Simulation summary

Crystal & Symmetry & Case & Theory & Result & experimental value \\
\hline
trigonal Ti$_{10}$GeSb$_{6}$ & P$\bar{3}$1m, #162 & - & r2SCAN & bulk modulus B$_{0}$ 123 GPa & - \\
ThCr2Si2-type Cu$_{2}$BaS$_{2}$ & - & - & r2SCAN & average volume per atom 19.1 Å^3/atom & Cu2BaS2 (Pnma): volume = 19.67 Å³/atom (diffraction) \\
(10$\bar{1}$4) hexagonal Ga$_{5}$Sr$_{3}$ surface & P6$_{3}$/mmc, #194 & - & r2SCAN & workfunction 3.15 eV & - \\
barium hexafluorostannate (BaSnF6) & R-3 & Ga substituting for Sn & the study of a defect (r2SCAN, against HSE06's band edges, with one trapped carrier's self-interaction removed) & mid-gap defect formation energy in the most favourable chemical-potential limit -0.05 eV & - \\
monoclinic Fe$_{2}$Pb$_{3}$Te$_{2}$O$_{12}$ & Cc, #9 & neutral point defect $\mathrm{V_{Te}}$, Te-rich regime & r2SCAN+U & defect formation enthalpy ΔH$_{f}$ 8.44 eV & - \\
monoclinic Ga$_{2}$MnF$_{6}$ & C2/c, #15 & - & r2SCAN & ΔH$_{f}$ -2.65 eV per atom & - \\
(111) orthorhombic NiNbB surface & Cmcm, #63 & spin-unpolarized & r2SCAN & workfunction 4.51 eV & - \\
CuAlO2 & R-3m & - & r2SCAN & calculated E$_{gap}$ 0.91 eV & - \\
monoclinic Mn$_{3}$Li$_{4}$Cl$_{10}$ & C2/m, #12 & - & r2SCAN+U+rVV10 & modulus of rigidity (G) 17 GPa; Young's modulus E 42 GPa & - \\
monoclinic RuScSr$_{2}$O$_{6}$ & C2/m, #12 & - & r2SCAN+rVV10 & calculated E$_{gap}$ 0.75 eV & - \\
tetragonal SnHgRb$_{2}$Te$_{4}$ & I$\bar{4}$2m, #121 & - & HSE06 & calculated E$_{gap}$ 1.41 eV & - \\
(100) orthorhombic Cd$_{2}$CaSe$_{2}$S surface & Cmc2$_{1}$, #36 & - & r2SCAN+rVV10 & ionization energy 6.68 eV & - \\